DFT results

K3Ba3Fe8Co4As12 in Cmmm | DFT-r2SCAN | formation energy -0.51 eV per atom
Sr3Ca3Al4Te2O18 (10-10) in P321 | DFT-r2SCAN | surface energy 1.18 J/m²
Nb4Mn5Ge3 in C2/m | DFT-r2SCAN | largest atomic moment 2.85 μB | magnetisation 0.00 T | size of the spin polarisation at Fermi level 0.00 % | lead of parallel spins over the best other order -97 meV per magnetic atom
Rb6Cu2Pd7S12 in P2/m | r²SCAN+rVV10 | largest atomic moment 0.36 μB | magnetisation 0.00 T | lead of parallel spins over the best other order -14 meV per magnetic atom
FeRhAl2 in I4/mmm, (101) surface | DFT-r2SCAN | work function 4.20 eV
Ti3Co2NiCuIn in Pmm2 | DFT-r2SCAN | bulk modulus 151 GPa
YPaIr in Pnma | DFT-r2SCAN | bulk modulus 101 GPa
In2V2Te5 in Cmcm | r²SCAN+rVV10 | density 6.57 g/cm³ | energy above competing phases 84 meV/atom | cohesive energy 3.51 eV/atom | states at Fermi level 0.33 per eV per atom
Ca3Zr4As3 in Cmcm | DFT-r2SCAN | net magnetic moment 0.00 μB per atom
Fe3S2I5 in I-4 | r²SCAN+U+rVV10 | net moment per magnetic atom with spins free to turn 0.00 μB
SrCaHf2O6 in Pmn21 | DFT-r2SCAN | shear modulus 97 GPa | Young's modulus 244 GPa
Y2AgNiO5 in C2/m | r²SCAN+U | volume 14.2 Å³ per atom
CaNiIn2O5 in Pmc21 | r²SCAN+U | calculated least direct gap 1.75 eV
CuMnOSe in P21/m | r²SCAN+rVV10 (remark: the magnetic order is undecided) | largest atomic moment 3.85 μB | magnetisation 0.39 T | size of the spin polarisation at Fermi level 40 % | lead of parallel spins over the best other order -9 meV per magnetic atom
In18As15S4 in R3 | r²SCAN+rVV10 | net magnetic moment 0.00 μB per atom
InGeSi in P2/m | DFT-r2SCAN | density 5.12 g/cm³ | cohesive energy 3.62 eV/atom | states at Fermi level 0.17 per eV per atom
Fe9Pd9Pt8 in P4/m | DFT-r2SCAN | formation energy -0.24 eV per atom
ZrTiVMnGe2 in Pmc21, double counting: fixed, bands: pbesol, kelvin: 600 | PBEsol+DMFT at 600 K with a fixed double counting, paramagnetic | paramagnet's gap by DMFT 0.0 eV | mass enhancement by DMFT 2.49 | electronic heat capacity coefficient γ by DMFT, per formula unit 32.3 mJ/(mol K²) | lasting local moment by DMFT 1.65 μB | instantaneous local moment by DMFT 2.57 μB
BiInWSe5 in P21/c | r²SCAN+rVV10 | density 7.35 g/cm³ | energy above competing phases 42 meV/atom | cohesive energy 3.92 eV/atom
Sc2Ir5SiB2 in P4/mbm | DFT-r2SCAN | volume 13.1 Å³ per atom [observed: volume = 13.06 Å³/atom (diffraction)]
orthorhombic Mo2C | DFT-r2SCAN | net magnetic moment 0.00 μB per atom
Co2Ni4Si3 in Amm2 | DFT-r2SCAN | bulk modulus 221 GPa
CoNi2Ge2 in P21/m | DFT-r2SCAN | formation energy -0.18 eV per atom
Ni2InAlO5 in C2/m | r²SCAN+U | energy above competing phases 50 meV/atom